Computed values

compound, space group, case, method, atomic volume [Å³/atom], observed
BaZnBO3F, P-6, +3% biaxial strain in the (11-20) plane, PET-MAD-S 1.6 (machine-learned potential), 14.0, unstrained BaZnBO3F (P-6): volume 13.59 Å³/atom (diffraction)
CuC2NH2Br, P-1, -, HSE06+D3, 13.9, "volume 13.89 Å³/atom (120 K, diffraction)"
MgBeSi2As4, I-4, -, BEEF-vdW, 21.8, -
AlB3As4, R3m, -, DFT-LDA, 15.4, -